Simulation summary

* FrZnAs (space group No. 187), Ga on the Zn site, 1 out of 12: r2SCAN unit cell dimension a 4.260 Å, unit-cell parameter c 6.105 Å, ⟨d_NN⟩ (dopant site, 3-fold coordination) 2.457 Å, change in cell volume per atom 0.789 %
* Nb4AlC2 (space group Cmcm): r2SCAN unit cell dimension a 3.288 Å, cell parameter along the b axis 10.59 Å, unit-cell parameter c 11.29 Å
* GdAlO₃ perovskite, Cd on the Al site, x_Cd = 12.5%: PBEsol (remark: doubtful: the run may have ended in a false, metastable or unconverged electronic or spin state) theoretical max. energy gap near E_F 3.046 eV; vs experiment: undoped GdAlO3 (Pnma): optical gap = 7.08 eV (host exciton energy)
* BeCdSe2 (space group I-42d), neutral Be vacancy, 32-atom cell: HSE12s (remark: doubtful) total spin magnetic moment of the cell 0.250 μB, largest local magnetic moment (spin contribution) 0.050 μB
* Mg₃Pb₃P₂TeO₁₄ (space group No. 150): HSE06 unit cell dimension a 8.458 Å, unit-cell parameter c 5.221 Å; vs experiment: a = 8.407, c = 5.216 Å (trigonal, X-ray diffraction)
* TiNbO4 (space group Pmma), (100) surface, 7.8 Å film: PBEsol density of states within about 0.2 eV of the Fermi energy 0.331 states/eV per atom, degree of spin polarisation around E_F 71.66 %, largest local magnetic moment (spin contribution) 0.438 μB
* Rh5In6 (space group Immm): HSE06 enthalpy of formation -0.63 eV per atom
* CdZrF₆ (space group No. 225), neutral F self-interstitial, 32-atom cell, chemical potentials of the pure elements: SevenNet-0 (machine-learned potential) formation enthalpy 0.77 eV
* RbTlO (space group No. 12), (010) facet, film thickness 11.0 Å: PBEsol CBM depth below vacuum 1.91 eV
* CaMgIn (space group No. 62): AM05 density of states within about 0.4 eV of the Fermi energy 0.613 states/eV per atom
* NiMoF₆ (space group No. 148): LDA largest local magnetic moment (spin contribution) 0.000 μB
* Pb₆S₂Se₃Te (space group No. 156): r2SCAN unit cell dimension a 4.362 Å, unit-cell parameter c 21.36 Å
* Y4SiSe3 (space group I4/mmm), (100) surface, 11.4 Å film: r2SCAN mean nearest-neighbor separation 2.809 Å, film thickness (nucleus to nucleus) 8.977 Å, separation of the closest pair of atoms 2.711 Å
* Ba₂MgP₂ (space group No. 36): PET-OMat-S (machine-learned potential) min. optical phonon freq. at Γ (imag. as negative) 56.29 cm^-1
* Si₆GeSn₅ (space group No. 8), Mg on the Sn site (site 3 of 5), 1 out of 15: r2SCAN density of states within about 0.4 eV of the Fermi energy 0.115 states/eV per atom
* ScHfTaO6 (space group P42nm), (100) surface, 4.8 Å film: LDA VBM depth below vacuum 7.94 eV